We ran HSE06 on Lu2UTiO8 in C2 and found that its volume is 12.2 Å³ per atom.
We ran r²SCAN on ScRh2Si2 in I4/mmm and found that its volume is 15.4 Å³ per atom.
When Li$_2$Cs$_2$SeS in Pmma is calculated with HSE06, the volume is 27.8 Å³ per atom.
When cubic antiperovskite Mg$_3$SbN is calculated with r2SCAN+rVV10, the volume is 16.3 Å³ per atom.
When IrPd4Pt19Cu8 in Cmmm is calculated with r²SCAN, the volume is 14.4 Å³ per atom.
We ran r²SCAN on Nb$_9$Ta$_3$Ga$_2$Sc$_9$CoO$_{48}$ in P1 and found that its volume is 11.4 Å³ per atom.
We ran r²SCAN on PaPrO$_4$ in C2/m and found that its volume is 13.9 Å³ per atom.
When Ba32Ga12O in P-1 is calculated with r2SCAN+rVV10, the volume is 41.4 Å³ per atom.
When PtNi$_2$Co$_2$ in I4/mmm is calculated with r²SCAN, the volume is 11.8 Å³ per atom.
When sinhalite (AlMgBO$_4$) is calculated with r²SCAN, the volume is 8.7 Å³ per atom. Experimentally, it has a volume of 8.66 Å³/atom (diffraction).
We ran HSE06 on CuGa$_2$O$_6$P in C2/m and found that its volume is 19.1 Å³ per atom.
When Ga$_{12}$SbAs$_2$P$_9$ in P31m is calculated with r2SCAN+rVV10, the volume is 21.1 Å³ per atom.
We ran r²SCAN on Zr$_4$RbN$_5$ in R-3m and found that its volume is 13.7 Å³ per atom.
We ran r²SCAN on Ba$_4$CaGe$_2$Bi in I4/mcm and found that its volume is 38.4 Å³ per atom.
We ran r²SCAN on InBa$_3$O in Pm-3m and found that its volume is 33.5 Å³ per atom.
We ran GGA-PBEsol on PbPd$_3$ in Pm-3m and found that its volume is 16.4 Å³ per atom. When it is measured, the volume is 16.16 Å³/atom (diffraction).
We ran r²SCAN on γ-In$_4$Ag$_9$ and found that its volume is 18.8 Å³ per atom. When it is measured, the volume is 18.78 Å³/atom (diffraction).
When Cs$_4$AsCl$_3$ in P2$_1$ is calculated with r2SCAN+rVV10, the volume is 40.4 Å³ per atom.
When Nd(HF)(BF4)2F in P21/m is calculated with r²SCAN, the volume is 12.0 Å³ per atom.
When Zn8Ga4TaSb3N16 in P1 is calculated with HSEsol, the volume is 12.1 Å³ per atom.
We ran r²SCAN on GaFe$_2$Sb in P-6m2 and found that its volume is 17.3 Å³ per atom.
When NiCoCrNbO6 in R-3 is calculated with r2SCAN+rVV10, the volume is 10.2 Å³ per atom.
We ran HSE06+D3 on AlGa$_2$InHg$_2$S$_8$ in C2/m and found that its volume is 20.0 Å³ per atom.
When Fe3Pd5Al in C2 is calculated with r²SCAN, the volume is 14.0 Å³ per atom.